{"compound": "VSe2", "space_group": "P63mc", "system": "on the lattice of TaSe2", "method": "rev-vdW-DF2", "mean distance to the nearest neighbour [Å]": 2.533, "mean distance from the V site to its 6 nearest neighbours [Å]": 2.534}
{"compound": "SeTl2", "space_group": "P-3m1", "system": "at the lattice parameters of In2Se", "method": "DFT (r2SCAN)", "mean distance to the nearest neighbour [Å]": 2.933, "mean distance from the Tl site to its 6 nearest neighbours [Å]": 3.081}
{"compound": "CoRhTiTl", "space_group": "I-4m2", "system": "at the lattice parameters of TiRhCoCd", "method": "DFT (r2SCAN)", "mean distance to the nearest neighbour [Å]": 2.654, "mean distance from the Tl site to its 8 nearest neighbours [Å]": 2.654}
{"compound": "HfMn2Zn3", "space_group": "P4/mmm", "system": "at the lattice parameters of HfTi2Zn3", "method": "DFT (r2SCAN)", "mean distance to the nearest neighbour [Å]": 2.714, "mean distance from the Mn site to its 14 nearest neighbours [Å]": 2.889}
{"compound": "Br5Cs2In", "space_group": "P4/mmm", "system": "at the lattice parameters of Cs2InCl5", "method": "hybrid DFT (HSE06)", "mean distance to the nearest neighbour [Å]": 2.910, "mean distance from the Br site to its first shell of neighbours [Å]": 2.636}
{"compound": "CN4NbZr4", "space_group": "R3m", "system": "+3.6% (0001) biaxial strain, out-of-plane dimension fixed", "method": "DFT (r2SCAN)", "mean distance to the nearest neighbour [Å]": 2.327, "shortest distance from Zr to its first shell of neighbours [Å]": 2.309, "longest distance from Zr to its first shell of neighbours [Å]": 2.395}
{"compound": "Ba3NiRu2Ir3As6", "space_group": "F222", "system": "+2.4% biaxial strain in the (100) plane, other dimensions held", "method": "DFT (r2SCAN)", "mean distance to the nearest neighbour [Å]": 2.648, "shortest distance from Ir to its first shell of neighbours [Å]": 2.440, "longest distance from Ir to its first shell of neighbours [Å]": 2.445}
{"compound": "2H-S2W", "space_group": "P6_3/mmc", "system": "shear strain of +2.4% between the [11-20] and [1-100] directions", "method": "HSE06+D3", "mean distance to the nearest neighbour [Å]": 2.382, "shortest distance from W to its first shell of neighbours [Å]": 2.382, "longest distance from W to its first shell of neighbours [Å]": 2.401}
{"compound": "CuInO2", "space_group": "C2", "system": "at the lattice parameters of CuGaO2", "method": "DFT-PBEsol", "mean distance to the nearest neighbour [Å]": 1.960, "mean distance from the In site to its 4 nearest neighbours [Å]": 2.051}
{"compound": "ZrMn2Zn3", "space_group": "P4/mmm", "system": "-3% biaxial strain in the (001) plane, other dimensions held", "method": "DFT (r2SCAN)", "mean distance to the nearest neighbour [Å]": 2.637, "shortest distance from Zn to its first shell of neighbours [Å]": 2.591, "longest distance from Zn to its first shell of neighbours [Å]": 3.025}
{"compound": "α-cristobalite SiO2", "space_group": "P41212", "method": "DFT (r2SCAN)", "mean distance to the nearest neighbour [Å]": 1.612, "lattice constant c [Å]": 6.937, "shortest distance from Si to another atom [Å]": 1.612, "experiment": "a = 4.957, c = 6.89 Å (10 K, diffraction)"}
{"compound": "AgC2N3", "space_group": "Pnma", "system": "+3% biaxial strain in the (001) plane, other dimensions held", "method": "DFT (r2SCAN)", "mean distance to the nearest neighbour [Å]": 1.340, "shortest distance from Ag to its first shell of neighbours [Å]": 2.069, "longest distance from Ag to its first shell of neighbours [Å]": 2.070}
{"compound": "CNb3Sn", "space_group": "Cmcm", "system": "+3% (100) biaxial strain, out-of-plane dimension fixed", "method": "DFT (r2SCAN)", "mean distance to the nearest neighbour [Å]": 2.365, "shortest distance from Nb to its first shell of neighbours [Å]": 2.200, "longest distance from Nb to its first shell of neighbours [Å]": 2.246}
{"compound": "ordered Mg0.5Zn0.5Ag", "space_group": "P4/mmm", "method": "DFT (r2SCAN)", "remark": "doubtful: the k-mesh, or the interpolation on it, may be too coarse", "mean distance to the nearest neighbour [Å]": 2.811, "lattice constant a [Å]": 4.267, "lattice constant c [Å]": 3.661}
{"compound": "GeNi3Pd2Si3", "space_group": "Amm2", "system": "shear strain of +1.2% between the [010] and [100] directions", "method": "DFT (r2SCAN)", "mean distance to the nearest neighbour [Å]": 2.382, "shortest distance from Ge to its first shell of neighbours [Å]": 2.558, "longest distance from Ge to its first shell of neighbours [Å]": 2.801}
{"compound": "Sc5Sb4Se", "space_group": "I4/m", "system": "on the lattice of Sc5Sb4Te", "method": "DFT (r2SCAN)", "mean distance to the nearest neighbour [Å]": 2.911, "mean distance from the Se site to its 6 nearest neighbours [Å]": 2.905}